Computed values

| crystal | space group | case | experimental value | theory | remark | result |
|---|---|---|---|---|---|---|
| BaPO3 | Fm-3m, cubic | - | - | DFT-LDA | - | calculated minimum direct band gap 2.196 eV |
| γ-H4NBr | P4/nmm, tetragonal | uniaxial [100] strain of +1.5% | unstrained H4NBr (P4/nmm): volume 11.70 Å³/atom (diffraction) | HSE06+D3 | - | cell volume per atom 11 Å³/atom |
| BaPb2O3 | Immm, orthorhombic | - | - | HSE | - | volumetric mass density 8.826 g/cm^3; mean distance to the closest neighbouring atom 2.613 Å; cell parameter a 3.753 Å; cell length b 5.319 Å; c-axis length 11.30 Å; mean Pb-site bond distance (CN = 6) 2.642 Å |
| Nb3VAu4 | I4/mmm, tetragonal | - | - | r²SCAN | - | magnetic moment per atom 0.1 μB per atom |
| A15 Nb3Sb | - | - | volume 18.19 Å³/atom (diffraction) | r²SCAN | - | cell volume per atom 18 Å³/atom |
| Pb2Sn2SeTe3 | R3m, rhombohedral | +1% (0001) biaxial strain, out-of-plane dimension fixed | - | rev-vdW-DF2 | - | calculated bandgap 0.3 eV |
| La4Pt3O8 | I4/mmm, tetragonal | - | - | r²SCAN | without LO-TO splitting | highest phonon wavenumber at q = 0 (without LO–TO splitting) 581 cm^-1 |
| GaO | Immm, orthorhombic | - | - | HSE | - | calculated bandgap 3.1 eV |
| K2Te5 | C2/m, monoclinic | - | - | vdW-DF3-opt2 | - | enthalpy of formation -0.5 eV atom⁻¹ |
| BeCd3Se2Te2 | Pmm2 | on the lattice of BeMg3Se2Te2 | - | GGA-PBEsol | - | lowest optical-branch frequency at the BZ center (negative for an imaginary mode) 22.76 cm^-1 |
| Al6Si5 | R-3c, rhombohedral | - | - | DFT-LDA | - | calculated minimum direct band gap 0.797 eV |
| In2GaAlSb4 | Amm2 | - | - | HSE | - | calculated minimum direct band gap 0.567 eV |
| CuGaCl4 | I-4, tetragonal | - | CuGaCl4 (P-42c): volume 24.90 Å³/atom (288 K, diffraction) | HSE | - | cell volume per atom 28 Å³/atom |
| CdS | P3_121, trigonal | - | CdS (P63mc): band gap 2.42 eV | AM05 | - | calculated minimum direct band gap 0.907 eV |
| Ag2AlF5 | Immm, orthorhombic | - | - | optPBE-vdW | doubtful | directional harmonic mean hole mass ⟨1/m_h*⟩⁻¹ 5.023 m_e |
| SnGe4S2Te3 | Cm | - | - | r²SCAN | without LO-TO splitting | highest phonon wavenumber at q = 0 (without LO–TO splitting) 268 cm^-1 |